Calculated properties

| Formula | Symmetry | Case | Theory | Remark | Result | measured |
|---|---|---|---|---|---|---|
| MnB | Cmcm | - | GGA-PBEsol | - | magnetic moment per atom 0.87 μB per atom | saturation moment per atom = 0.77 μB (10 K, vibrating-sample magnetometry) |
| B2 iron monoaluminide | - | uniaxially strained by -2% along [001] | DFT-LDA | - | magnetic moment per atom 0.33 μB per atom | - |
| monoclinic H4SnN2F2 | #12 | applied [001]–[010] shear of +2.25% | HSE06@PBE | - | calculated Eg^dir 4.678 eV | - |
| ordered W0.5Mo0.5Se2 | - | nanosheet, +2% in-plane biaxial strain | WC | - | ionization potential 5.35 eV | - |
| rhombohedral ordered CoGe0.25Si0.75 | #146 | - | GFN1-xTB (tight binding) | without LO-TO splitting | highest Γ-point phonon frequency 411 cm-1 | - |
| Co8GeSi7 | R3 | - | MACE-MPA-0 (machine-learned potential) | - | VRH shear modulus G 125.3 GPa; Hill Young's modulus EH 321.2 GPa; elastic modulus C11 414.9 GPa; elastic modulus C12 161.8 GPa; elastic modulus C13 158.9 GPa; elastic modulus C33 416.5 GPa | - |
| rhombohedral LiLuO2 | #166 | - | GGA-PBEsol | - | hole effective mass (harmonic mean over directions) 2.303 m_0 | - |
| tetragonal MnGa2Se4 (manganese gallium selenide) | #121 | under biaxial strain of -2.4% in the (001) plane | DFT-LDA | - | calculated Eg 0.44 eV | unstrained MnGa2Se4 (defective chalcopyrite, I-4): band gap = 2.67 eV (single crystal, 0 K, temperature-dependent optical absorption) |
| trigonal ordered In0.5Ga0.5S0.25Se0.75 | #156 | under biaxial strain of +2.4% in the (0001) plane | GW (G₀W₀@PBE) | - | calculated Eg^dir 0.645 eV | - |
| skutterudite LaOs4Sb12 | - | - | LDA (VWN) | doubtful | D(E) averaged from about 0.4 eV below to about 0.4 eV above EF 0.321 states/eV per atom | - |
| GaAl4P5 | Imm2 | on the lattice of GaAl4As5 | HSE06@PBE | - | calculated Eg^dir 2.510 eV | - |
| rhombohedral Li5CrNi4O10 | #166 | - | PBE+U | - | E_form -1.68 eV/atom | - |
| monoclinic ordered WS0.25Se1.5Te0.25 | #8 | -2.25% biaxial strain in (100), no Poisson relaxation | rev-vdW-DF2 | - | hole effective mass (harmonic mean over directions) 1.195 m_0; total energy per atom referenced to zero strain 15.83 meV atom⁻¹; mean in-plane stress (negative in compression) -5.550 GPa | - |
| tetragonal ZrZn3 | #139 | - | r2SCAN meta-GGA | - | E_form -0.24 eV/atom | - |
| monoclinic LaLuSi2O7 | #5 | - | SevenNet-0 (machine-learned potential) | - | E_form -3.28 eV/atom | - |
| trigonal ordered In0.25Al0.75N | #156 | 5 GPa | PET-OMat-S (machine-learned potential) | - | atomic volume 11.6 Å^3/atom | - |
| triclinic ordered Sn0.625Si0.375 | #1 | under biaxial strain of -0.8% in the (001) plane | GGA-PBEsol | - | cell length a 6.149 angstrom; b-axis length 6.439 angstrom; unit cell dimension c 6.516 angstrom; crystal density 5.559 g/cm³; average nearest-neighbor distance 2.548 angstrom; shortest Sn–neighbor distance in the first coordination shell 2.588 angstrom | - |
| orthorhombic In2GaSb3 | #44 | uniaxially strained by +1.2% along [100] | PET-OMat-S (machine-learned potential) | - | atomic volume 34.4 Å^3/atom | - |
| Ru2Co3Si10 | R-3m | - | PET-OMat-S (machine-learned potential) | - | elastic modulus C44 66.33 GPa | - |
| SnReS4 | - | nanosheet | RPBE | - | E_vac − EF 5.56 eV | - |
| tetragonal Ba2ZrSnO6 | #123 | uniaxially strained by +3% along [001] | GGA-PBEsol | doubtful | hole effective mass (harmonic mean over directions) 1.455 m_0 | - |
| SnS | Pnma | -0.8% biaxial strain in the (010) plane | GW (G₀W₀@PBE) | doubtful: the k-points may have missed a band edge, or a crossing of bands | calculated Eg^dir 1.121 eV | unstrained SnS (alpha-SnS, orthorhombic Pnma): smallest direct gap = 1.3 eV (single crystal, 300 K, spectroscopic ellipsometry) |
| Au2Ga2S3Se | Pm | - | PBE+D3(BJ) | - | D(E) averaged from about 0.2 eV below to about 0.2 eV above EF 0.256 states/eV per atom | - |
| CoNi7Ge4Si4 | Pm | - | SevenNet-0 (machine-learned potential) | - | atomic volume 12.8 Å^3/atom | - |
| CuBiH4 | Cmmm | - | r2SCAN meta-GGA | - | D(E) averaged from about 0.2 eV below to about 0.2 eV above EF 0.169 states/eV per atom | - |
| GaB7P8 | Pmm2 | - | HSE06@PBE | - | calculated Eg 0.93 eV | - |
| tetragonal Na2Mn2O3 | #96 | - | PBE+U | - | E_form -1.80 eV/atom | - |
| rhombohedral CoNiO3 | #148 | - | r2SCAN meta-GGA | - | magnetic moment per atom 0.59 μB per atom | - |
| cubic ZrC (zirconium carbide) | #225 | in the unit cell of NbC | MACE-MPA-0 (machine-learned potential) | without LO-TO splitting | highest Γ-point phonon frequency 477 cm-1 | - |
| rhombohedral ordered Si0.5Ge0.5 | #166 | - | PBEsol+SOC | - | calculated Eg^dir 0.390 eV | - |
| face-centered cubic ruthenium | - | - | PET-OMAD-S (machine-learned potential) | - | VRH shear modulus G 204.7 GPa; Hill Young's modulus EH 508.0 GPa; elastic modulus C11 545.4 GPa; elastic modulus C12 217.6 GPa; elastic modulus C44 237.5 GPa; Poisson's ratio (Voigt–Reuss–Hill average) 0.241 | Ru (cph, P63/mmc): Young's modulus = 417 GPa; Ru (hcp, P63/mmc): shear modulus = 173 GPa, Poisson's ratio = 0.251 |
| tetragonal Ca2ZnN2 | #139 | under biaxial strain of +1.6% in the (001) plane | GGA-PBE | - | atomic volume 16.8 Å^3/atom | unstrained Ca2ZnN2 (I4/mmm): volume = 16.26 Å³/atom (diffraction) |